Computed values

intermetallic Ni2CuZn (C2/m, no. 12) by r2SCAN -> density of states within about 0.2 eV of the Fermi energy 0.622 states/eV per atom, average vF 4.562 10⁵ m/s, spin polarization near the Fermi level -21.82 %, maximum local spin moment 0.293 μ_B
intermetallic CaMg2Ga4 (I4/mmm, no. 139) by BEEF-vdW -> mean atomic volume 21.1 Å³ per atom
Ba2H3Br (P-3m1, no. 164) by HSE06 -> calculated direct gap Eg,dir 3.438 eV
intermetallic YCoAl5 (P4/mmm, no. 123), uniaxially strained by +3% along [100], zero transverse strain by PBEsol -> density of states within about 0.2 eV of the Fermi energy 0.282 states/eV per atom, E_strain 9.403 meV/atom, uniaxial stress (tension positive) 5.794 GPa
BaPbF6 (barium lead fluoride) (R-3, no. 148) by HSE06+BSE -> binding energy of the lowest zero-momentum exciton 2.388 eV, lowest bright exciton energy 3.424 eV, n_BSE(589 nm) 1.712
Sc3SbGa4O12 (P2, no. 3) by PBEsol -> ε(0) 20.9
Lu3LaTe4F4 (Imm2, no. 44) by r2SCAN (remark: doubtful) -> average high-frequency dielectric constant 7.651, orientationally averaged refractive index in the long-wavelength limit 2.766
RbCl2 (rubidium chloride) (C2/m, no. 12), cell parameters taken from CsCl2 by BEEF-vdW -> minimum optical phonon frequency ω_min at the Γ point (imaginary modes negative) 24.89 cm⁻¹
intermetallic V2Mn (I4/mmm, no. 139), -1.5% (110) biaxial strain, out-of-plane dimension fixed by HSE06 (remark: without LO-TO splitting) -> highest optical phonon frequency at Γ 415 cm⁻¹
Pb5Se4Te (R-3m), at 6 GPa by GFN1-xTB (tight binding) -> mean atomic volume 25.3 Å³ per atom
intermetallic Pt3RhCu2Al6 (I4mm, no. 107), ε_biax = +2% in the (001) plane by optB88-vdW -> mean atomic volume 14.4 Å³ per atom
CMo2 (P-3m1), -0.75% biaxial strain in the (10-10) plane by PET-OMAD-S (machine-learned potential) -> E_strain 2.065 meV/atom, half-trace of the in-plane stress tensor (compression negative) -3.563 GPa
intermetallic Co2FeCu7 (Pm, no. 6) by PET-OMat-S (machine-learned potential) -> formation energy from the elements 0.07 eV atom⁻¹
CaMgPd2O6 (Amm2) by r2SCAN+D3(BJ) -> electron effective mass 1.08 m_e
B4P2AsSb (R3m, no. 160) by PET-OMat-S (machine-learned potential) -> bulk modulus K 129 GPa
SnY6SiC2 (Fm-3m, no. 225) by LAK -> formation energy from the elements -0.60 eV atom⁻¹
NbTi2SiC4 (P3m1) by r2SCAN (remark: without LO-TO splitting) -> highest optical phonon frequency at Γ 708 cm⁻¹
CsRbCaH4 (cesium rubidium calcium hydride) (I4mm, no. 107), sheared by +1.5% between the [100] and [001] axes by r2SCAN -> E_strain 0.124 meV/atom, shear stress 0.118 GPa
Ga3AlAs4 (gallium aluminum arsenide) (Amm2, no. 38) by PBEsol -> mean atomic volume 22.7 Å³ per atom
WMoIrCo (Pmmm), on the lattice of WMoIrPt by LDA -> magnetic moment per atom 0.00 Bohr magnetons per atom
MoP2 (Cmc21), -1% uniaxial strain along [100] by HSE06 -> calculated Eg 0.00 eV [lab value: unstrained MoP2 (orthorhombic Cmc21): band gap 0 eV (metallic, no gap)]
In3AlAs4 (R3m), +2.4% uniaxial strain along [11-20], other dimensions held by PET-OMat-S+D3(BJ) (machine-learned potential) -> minimum optical phonon frequency ω_min at the Γ point (imaginary modes negative) 35.74 cm⁻¹
scheelite WCaO4, sheared by +1.12% between the [110] and [001] axes by HSE06 -> calculated Eg 5.83 eV
intermetallic NbCuZn (Cmcm, no. 63) by PBEsol -> formation energy from the elements 0.03 eV atom⁻¹